{"formula": "Cu7Rh", "sg": "Fm-3m", "xc": "DFT-PBEsol", "bulk modulus B [GPa]": 182}
{"formula": "Ag", "xc": "MS2", "V/N [Å³ per atom]": 16.8, "observed": "volume 17.05 Å³/atom (293 K, diffraction)"}
{"formula": "Sn2CaSe3", "sg": "Immm", "case": "sheared by +2.25% between the [001] and [010] axes", "xc": "AM05", "computed minimum vertical band gap [eV]": 0.637}
{"formula": "CdMg3Ba2Sb4", "sg": "C222", "xc": "DFT-r2SCAN", "V/N [Å³ per atom]": 31.0}